Simulation summary

compound & space group & system & functional & remark & result & expt. \\
\hline
Pb2HfTiO6 & Pmm2 & - & MACE-MPA-0 (machine-learned potential) & - & wavenumber of the lowest-lying optical phonon at the Brillouin zone centre (negative if imaginary) -48.31 cm⁻¹ & - \\
Th2Zn17-type Th2Co17 & - & uniaxial strain ε = -1.5% along [11-20] & PBEsol & - & near-Fermi-level density of states (DOS, window half-width ≈ 0.4 eV) 1.227 states/eV per atom; DOS spin polarization near EF -57.67 %; maximum local spin moment 1.607 Bohr magnetons; strain energy per atom 1.915 meV per atom; σ (uniaxial, tension positive) -3.181 GPa & - \\
MoRu3 & Imm2 & uniaxial strain ε = -0.75% along [001] & PBEsol & - & longest Ru–neighbour distance in the first coordination sphere 2.725 Å; mean transverse normal strain 0.207 % & - \\
Ag2NiSn & Pm & (001) in-plane biaxial strain of +1.5% & PET-OMat-S (machine-learned potential) & - & strain energy per atom 2.510 meV per atom; average in-plane stress (tensile positive) 1.546 GPa & - \\
Ti3Al5 & Pmmm & +2% biaxial strain in the (010) plane & PBEsol & - & cell volume per atom 16.0 Å³/atom & - \\
Se & P3_121 & (0001) in-plane biaxial strain of -2% & LDA & - & cell volume per atom 22.2 Å³/atom & unstrained Se (P3121): volume 27.26 Å³/atom (diffraction) \\
CoNiRhAl & I-4m2 & - & LAK & doubtful: it includes the strain energy of another functional's geometry & formation enthalpy -0.32 eV per atom & - \\
InGaS2 & - & isolated sheet, with the lattice vectors of InGaSe2 & HSE06@PBE & doubtful & electron affinity (EA) 4.56 eV & - \\